HfPdAu2 [I4/mmm]
functional: DFT-r2SCAN
net moment: 0.0 μB per atom

AlTc2ReTh2 [Cmcm, no. 63]
functional: isotropic Eliashberg theory in r²SCAN
superconducting temperature by isotropic Eliashberg theory: 4.1 K

ThSe2 (thorium diselenide) [P21/m, no. 11]
functional: rev-vdW-DF2
volume: 29 Å³ per atom
lab value: ThSe2 (Pnma): volume = 25.41 Å³/atom (diffraction)

Ag3K3P2 [R-3m, no. 166]
functional: r²SCAN+rVV10
net moment: 0.0 μB per atom

W2Sb3O12B [P1, no. 1]
functional: r²SCAN with independent particles and HSE06's gap, at long wavelengths
long-wave birefringence by independent particles: 0.078
long-wave refractive index by independent particles: 2.08

ZnTh2 [I4/mcm, no. 140]
functional: DFT-r2SCAN
density: 10.89 g/cm³
energy above competing phases: -7 meV/atom
cohesive energy: 4.62 eV/atom
states at Fermi level: 0.92 per eV per atom

PdK2CsH3 [P4/mmm, no. 123]
functional: a learned potential, harmonic, on a structure that the potential relaxed and DFT didn't
lowest optical phonon at Γ (negative if imaginary) by a learned potential: 36 cm⁻¹
highest phonon at Γ without the LO shift by a learned potential: 1768 cm⁻¹
lowest phonon among the waves that double the cell (negative if imaginary) by a learned potential: -17 cm⁻¹
most imaginary phonon (negative, or 0 if there is none) by a learned potential: -17 cm⁻¹
top of the phonon spectrum by a learned potential: 1768 cm⁻¹

Fr3BiBr6 [P42/m]
functional: r²SCAN+rVV10
remark: without LO-TO splitting
top optical phonon: 158 cm⁻¹